Simulation summary

crystal, symmetry, theory, average volume per atom [Å³ per atom], measured
Ba6Se3S2, C2, SOGGA11, 38.7, -
ordered Cd0.6Hg0.4S, Imm2, r2SCAN, 25.7, -
B8P2As2Bi3Sb, Pm, HSE06, 15.9, -
K2NaH3Cl6, C2/m, r2SCAN, 27.8, -
Ba2MgSn2, C2/m, PET-OMat-S (machine-learned potential), 36.0, -
MgZr2Rh, P4mm, PBEsol, 19.2, -
SrZnO2, Pnma, r2SCAN, 13.8, volume = 13.90 Å³/atom (diffraction)
WCuAl, P3112, PBEsol, 14.1, -
NaLiZnTe2, P3m1, PBEsol, 25.5, -
Ta3VCo2, Fmm2, HSEsol, 14.2, -
In4HgTe3, P2/c, PET-OMAD-S (machine-learned potential), 28.6, -
Pb4SSeTe2, Pmmm, r2SCAN, 31.7, -
Ba2SrAg3O6, C2/m, vdW-DF, 17.4, -
TiBr2I, Cmcm, rev-vdW-DF2, 30.3, -
Sr2Al2O5, Ima2, SevenNet-0 (machine-learned potential), 12.8, -
ScOCl, Pmmn, r2SCAN+D3(BJ), 18.4, -
Hf2Ni2AlAs, I-42d, HSE06, 16.7, -
Ti5Zn4Al, P4/mmm, PBEsol, 15.0, -
CsBaIrH6, F-43m, vdW-DF, 17.1, -
SrZn2Sn2, P21/m, PBEsol, 23.6, -
YNi2Sb2, P4/nmm, r2SCAN, 19.2, -
ZnSe, Fm-3m, PBEsol, 18.3, ZnSe (F-43m): volume = 22.55 Å³/atom (diffraction)
CdHg2SSe2, Cmc21, PBEsol, 27.4, -
Mo4Cr5, I4/mmm, PBEsol, 13.1, -